First-principles data

Q: What does HSE06+D3 give for rhombohedral SnGeO3 in R-3?
A: The net moment is 0.0 μB/atom.

Task: estimate the r²SCAN result for γ-TiCu.
Answer: volume 14 Å³/atom
Experiment gives it a volume of 14.22 Å³/atom (diffraction).

Q: What does r²SCAN give for monoclinic Sr2YAg5S6 in C2/m?
A: The shear modulus is 21 GPa and the Young's modulus is 56 GPa.

Task: estimate the r2SCANh result for orthorhombic Na2W2O7 in Cmc21.
Answer: static permittivity 94
In the lab, Na2W2O7 (Cmce) shows a static permittivity of 8.1 (ceramic, microwave frequency).

Q: What does derived from AMSET without the carriers' screening of phonons (r2SCAN's bands fitted to HSE06's, with spin-orbit coupling), and from the phonons' Boltzmann equation (r2SCAN) give for BaMg2S3 in Immm?
A: The peak figure of merit with electrons at 900 K for the lattice scaled from 300 K is 0.165.

Task: estimate the r2SCAN+U result for rhombohedral MnSnF6 in R-3.
Answer: shear modulus 20 GPa and Young's modulus 43 GPa

Task: estimate the r2SCANh result for triclinic Ag6(TeO6)(O2) in P-1.
Answer: theoretical band gap 1.4 eV

Q: What does r²SCAN give for brannerite-type ZnV2O6 in C2/m?
A: The energy of formation is -2.3 eV/atom.

Q: What does r2SCAN+rVV10 give for tetragonal Pd5HgZn2 in I4/mmm?
A: The bulk modulus is 166 GPa.

Q: What does r²SCAN give for tetragonal La4Zn2O in I4/mmm?
A: The ratio of the second-greatest to the greatest of the three principal plasma energies is 0.98, the share of sunlight that a flat surface absorbs is 42 %, the transmittance of daylight through a film 200 nm thick is 0.00 %, the plasmonic quality −ε1/ε2 at 555 nm is 0.36, the reflectance at 555 nm is 61 % and the contrast of the reflectance between polarisations at 555 nm is 1 points.

Q: What does r²SCAN give for tetragonal Nb5W4 in I4/mmm?
A: The net moment is 0.0 μB/atom.

Task: estimate the r2SCAN+U result for triclinic PbCuAsO4(0 1 0) surface in P-1.
Answer: surface energy 0.3 J/m2

Task: estimate the HSE result for orthorhombic Zn2GeO4 in Pnma.
Answer: theoretical least direct gap 4.03 eV, density 4.74 g/cm³ and energy above competing phases 28 meV/atom
Measurements on Zn2GeO4 (R-3) find a band gap of 4.68 eV and a density of 4.823 g/cm³.

Q: What does r2SCAN+rVV10 give for tetragonal Be4Te3Se in P-4m2?
A: The energy of formation is -0.6 eV/atom.

Task: estimate the r²SCAN result for rhombohedral Zr2Nb2C3N in R-3m.
Answer: shear modulus 191 GPa and Young's modulus 465 GPa

Q: What does r2SCAN+rVV10 give for orthorhombic SrIn2Se4 in Fddd?
A: The density is 5.16 g/cm³, the energy above competing phases is -42 meV/atom and the cohesive energy is 3.78 eV/atom.